Calculated properties

ZnIn₂SiN₄ [Pm] by DFT-PBEsol (remark: without LO-TO splitting) => highest Γ-point phonon frequency 800 cm⁻¹
In₂Se [P3̄m1] by DFT (r2SCAN) => volume per atom 28 A^3/atom
Ni₄CaO₈ [R3̄m], ε_biax = +0.5% in the (0001) plane by SevenNet-l3i5 (machine-learned potential) => softest optical mode frequency at q = 0 (negative if unstable) 118.0 cm⁻¹
ZnCu₃MnHf [R3m] by hybrid DFT (HSE06) (remark: not the ground state) => calculated band gap 0.0 eV
La₂AsSe [R3̄m] by OFR2 => ΔE_f -2.0 eV atom⁻¹
Mg2Bi3As [C2] by DFT (LDA) (remark: doubtful) => hole effective mass m_h* harmonically averaged over directions 0.108 m_e
Pd₅Co [P6̄2m] by EAM (force field) (remark: without LO-TO splitting) => highest Γ-point phonon frequency 218 cm⁻¹
WNb₂HfO₁₀ [P4mm] by hybrid DFT (HSE06) => mass density 5.823 g/cm^3, average distance from each atom to its closest neighbor 1.835 Å, lattice constant a 7.097 Å, c lattice constant 4.009 Å, mean distance d_avg of the 4 nearest atoms from the Nb site 1.842 Å
ZnMgCa [I4mm], fixed CaMgCu cell by DFT (r2SCAN) => phonon-limited basal-plane resistivity at 300 K 14.72 μΩ cm, phonon resistivity ρ_ph parallel to c at T = 300 K 12.23 μΩ cm, electron-phonon coupling strength λ 0.376, electron mean free path λ (300 K) 9.616 nm
GaIn₅AsPSb₄ [Cm] by r2SCAN+D3(BJ) => ΔE_f -0.2 eV atom⁻¹
In₂RhY [Cmcm] by DFT-PBEsol => ΔE_f -0.7 eV atom⁻¹
Hg₂MgS₃ [Cc], +3.6% strain along the [010] axis, no transverse cell relaxation by hybrid DFT (HSE06) => calculated lowest direct bandgap 1.489 eV, strain energy E_s 8.803 meV per atom, uniaxial stress (tension positive) 3.110 GPa
1T-NbTe₂ by r2SCAN+D3(BJ) (remark: without LO-TO splitting) => highest Γ-point phonon frequency 265 cm⁻¹ [lab value: NbTe2 (monoclinic distorted 1T, C2/m): highest zone-centre phonon 254.1 cm⁻¹ (Raman spectroscopy)]
Rh3Cd [P63/mmc] by PET-MAD-S 1.6 (machine-learned potential) => softest optical mode frequency at q = 0 (negative if unstable) 28.75 cm⁻¹
HfPb₂O₄ [P4₂/mbc] by DFT-PBEsol => softest optical mode frequency at q = 0 (negative if unstable) 23.41 cm⁻¹, average high-frequency dielectric constant 5.221, direction-averaged n(0) 2.285, linear birefringence (e-ray index minus o-ray index) 0.044
ScSeF [Cmcm] by hybrid DFT (HSE06) => hole effective mass m_h* harmonically averaged over directions 0.477 m_e
Al₂GaB₂Sb₅ [R3m] by CAM-B3LYP => calculated lowest direct bandgap 2.641 eV
ordered RbCd₀.₅Zn₀.₅P [P6̄m2] by DFT (LDA) (remark: doubtful: the gap is so narrow that the bands may be inverted) => hole effective mass m_h* harmonically averaged over directions 0.128 m_e
Hf4S3Se2Te3 [P3m1] by hybrid DFT (HSE06) => calculated band gap 0.0 eV
NbZr₂C₂ [C2/c] by HISS => calculated band gap 0.0 eV
Rb5Na3S4 [Pm] by hybrid DFT (HSE06) => calculated lowest direct bandgap 2.758 eV
cubic AlNaCs₂F₆, ε_biax = -2% in the (001) plane by hybrid DFT (HSE06) (remark: without LO-TO splitting) => highest Γ-point phonon frequency 531 cm⁻¹
ordered In₀.₅Ga₀.₅As₀.₇₅Sb₀.₂₅ [P3m1], -1.6% [11̄00] uniaxial strain by DFT (r2SCAN) => softest optical mode frequency at q = 0 (negative if unstable) 30.14 cm⁻¹
Ru3Si [P4/mmm] by DFT-PBEsol => DOS within ~0.2 eV of E_F 0.645 states/eV per atom, Fermi-surface average of v_F 4.626 10⁵ m/s, intraband plasma frequency ω_p (isotropic average) 5.851 eV, basal-plane Drude plasma energy ħω_p 6.199 eV, intraband plasma energy for polarisation parallel to the c axis 5.086 eV, orientation-averaged ρλ product 8.057 10⁻¹⁶ Ω m²